SrMg2SnGe (space group P4/mmm), superlattice with 2/2 periodicity | DFT (PBEsol) | E_form: -0.47 eV per atom
Au2InSn (space group P-6m2), 3 + 3 superlattice | DFT (PBEsol) | E_form: -0.22 eV per atom
fct CoPt | mBEEF | E_form: -0.22 eV per atom
La2Co2Si3Ge3 (space group Pmn2_1), superlattice with 2/2 periodicity | DFT (PBEsol) | E_form: -0.72 eV per atom
Ti2TaMoGeSi (space group Pm), superlattice with 2/2 periodicity | DFT (PBEsol) | E_form: -0.44 eV per atom
NaAgCd2In2S6 (space group Pc), superlattice with 2/2 periodicity | PET-OMat-S (machine-learned potential) | E_form: -0.64 eV per atom
AgAuIn2 (space group Pmc2_1), superlattice with 1/1 periodicity | DFT (PBEsol) | E_form: -0.12 eV per atom
V2CoIrNi2Si6 (space group Pm), superlattice with 1/1 periodicity | DFT (r2SCAN) | E_form: -0.45 eV per atom
HfZrFe7 (space group Cm), superlattice with 1/1 periodicity | PET-OMat-S (machine-learned potential) | E_form: -0.18 eV per atom
pyrite-type ruthenium oxide | DFT (PBEsol) | E_form: -1.11 eV per atom [experiment: RuO2 (tetragonal, P42/mnm): formation enthalpy -305 kJ/mol, or -1.054 eV/atom (298 K)]
HfVFeNi (space group P4mm) | DFT (PBEsol) | E_form: -0.23 eV per atom
NaLiPbGeBr3Cl3 (space group R3), superlattice with 1/1 periodicity | DFT (r2SCAN) | E_form: -1.39 eV per atom
Pd4Ag2ZnHg (space group P4/mmm), superlattice with 1/1 periodicity | hybrid DFT (HSE06) (remark: doubtful: it relaxed to a cell whose proportions differ from the given one's by over 8%) | E_form: -0.36 eV per atom
Sr4SbBiO (space group I4mm) | DFT (PBEsol) (remark: doubtful: two programs disagree under PBEsol) | E_form: -1.58 eV per atom
Ru3AsP (space group P-3m1), superlattice with 2/2 periodicity | hybrid DFT (HSE06) | E_form: -0.46 eV per atom
ZrScCu4Ag6 (space group Pmm2), superlattice with 1/1 periodicity | MS-PBEl (remark: doubtful: it includes the strain energy of another functional's geometry) | E_form: -0.10 eV per atom
TaNbAsP (space group Pm), 2 + 2 superlattice | DFT (PBEsol) | E_form: -0.87 eV per atom
Ti3Te (space group Cmcm) | hybrid DFT (HSE06) | E_form: -0.38 eV per atom
NbRuO4 (space group Pmn2_1), superlattice with 2/2 periodicity | DFT (r2SCAN) | E_form: -2.11 eV per atom
η-AuSn4 (space group Ccce) | PET-MAD-S 1.6 (machine-learned potential) | E_form: 0.03 eV per atom [experiment: AuSn4 (Aea2): formation enthalpy -39.5 kJ/mol (by solution calorimetry)]
post-perovskite MgGeO3 (space group Cmcm) | MACE-MPA-0+D3(BJ) (machine-learned potential) | E_form: -2.26 eV per atom [experiment: MgGeO3 (phase not stated): formation enthalpy -1208.3 kJ/mol (298 K)]
W2Co5Ir5 (space group Pmmm), superlattice with 1/1 periodicity | DFT (LDA) (remark: doubtful: it includes the strain energy of another functional's geometry) | E_form: -0.14 eV per atom
MnFe (space group Cmcm) | DFT (r2SCAN) (remark: doubtful: a missing or small moment may come from starting with too little spin, or none) | E_form: 0.61 eV per atom
CaCu2Sn2 (space group C2/m) | DFT (PBEsol) | E_form: -0.36 eV per atom